Simulation summary

* ordered W0.5Mo0.5Co3 (space group P-6m2): MACE-MPA-0 (machine-learned potential) (remark: without LO-TO splitting) ω_max(Γ) 251 cm-1
* hcp Os: DFT-LDA (remark: without LO-TO splitting) ω_max(Γ) 229 cm-1
* ordered Ta0.75Nb0.25C (space group Cmmm): PET-MAD-S 1.6 (machine-learned potential) (remark: without LO-TO splitting) ω_max(Γ) 633 cm-1
* WMoS2Se2 (space group P3m1), +2% (0001) biaxial strain: PET-OMat-S+D3(BJ) (machine-learned potential) (remark: without LO-TO splitting) ω_max(Γ) 433 cm-1
* Bi3Sb (space group Pm): MACE-MPA-0 (machine-learned potential) (remark: without LO-TO splitting) ω_max(Γ) 127 cm-1
* MgAgAs-type TiPtGe, +2.4% uniaxial deformation along [001], cell otherwise fixed: PET-OMAD-S (machine-learned potential) (remark: without LO-TO splitting) ω_max(Γ) 235 cm-1
* BaSrZr2O6 (space group Imm2): MACE-MPA-0 (machine-learned potential) (remark: without LO-TO splitting) ω_max(Γ) 741 cm-1
* RuCuAl2 (space group P4/mmm): DFT-LDA (remark: without LO-TO splitting) ω_max(Γ) 418 cm-1
* TaB (space group Fm-3m), in the unit cell of TaC: optB88-vdW (remark: without LO-TO splitting) ω_max(Γ) 648 cm-1
* Sb2Se2Te (space group R-3m), uniaxial strain ∥ [1-100]: -0.5%: PBE+D3(BJ) (remark: without LO-TO splitting) ω_max(Γ) 193 cm-1
* rutile SnO2 (space group P4_2/mnm), uniaxial strain ∥ [100]: +1.5%: SevenNet-l3i5 (machine-learned potential) (remark: without LO-TO splitting) ω_max(Γ) 718 cm-1; vs lab value: unstrained SnO2 (rutile, P42/mnm): highest zone-centre phonon 779.2 cm⁻¹ (powder, Raman)
* Hf4NbN5 (space group Immm): PET-OMat-S (machine-learned potential) (remark: without LO-TO splitting) ω_max(Γ) 529 cm-1
* InGaSbAs (space group P3m1): GGA-PBE (remark: without LO-TO splitting) ω_max(Γ) 227 cm-1
* 8H-ZnS (space group P6_3mc), -3% (0001) biaxial strain: GGA-PBEsol (remark: without LO-TO splitting) ω_max(Γ) 357 cm-1; vs lab value: unstrained ZnS (F-43m): highest zone-centre phonon 277.5 cm⁻¹ (16 K, Raman scattering)
* Sc5InN6 (space group C2/m): PET-MAD-S 1.6+D3(BJ) (machine-learned potential) (remark: without LO-TO splitting) ω_max(Γ) 664 cm-1
* Ba2ZrSnO6 (space group P4/mmm), +1.2% (001) biaxial strain: GGA-PBEsol (remark: without LO-TO splitting) ω_max(Γ) 729 cm-1
* Na2Cu2SeTe (space group P4mm): PET-OMat-S (machine-learned potential) (remark: without LO-TO splitting) ω_max(Γ) 172 cm-1
* Cs2Nb2I3Br3 (space group Amm2), (001)-plane biaxial strain: +1%, cell clamped out of plane: DFT-LDA (remark: without LO-TO splitting) ω_max(Γ) 294 cm-1
* Li3Co2NbO6 (space group C2/m): MACE-MPA-0 (machine-learned potential) (remark: without LO-TO splitting) ω_max(Γ) 623 cm-1
* Cd6Hg2S3Se5 (space group R3m): PET-OMAD-S (machine-learned potential) (remark: without LO-TO splitting) ω_max(Γ) 234 cm-1
* Hg4S2SeTe (space group P3m1): PET-OMat-S (machine-learned potential) (remark: without LO-TO splitting) ω_max(Γ) 240 cm-1
* YPb2TaO6 (space group Amm2), +1.5% uniaxial strain along [010]: GGA-PBE (remark: without LO-TO splitting) ω_max(Γ) 772 cm-1
* Cu3S2Se (space group P-6m2): MACE-MPA-0 (machine-learned potential) (remark: without LO-TO splitting) ω_max(Γ) 322 cm-1
* Tl2SiF6 (space group Fm-3m), -2% (111) biaxial strain: GGA-PBEsol (remark: without LO-TO splitting) ω_max(Γ) 703 cm-1; vs lab value: unstrained Tl2SiF6 (Fm-3m): highest zone-centre phonon 690 cm⁻¹ (powder, ATR infrared spectroscopy)